C3H9ClN4O7 (P-1): calculated and measured properties

Volume: calculated: r2SCAN+rVV10 9.53 Å³/atom | experiment: 9.92 Å³/atom (100 K, diffraction)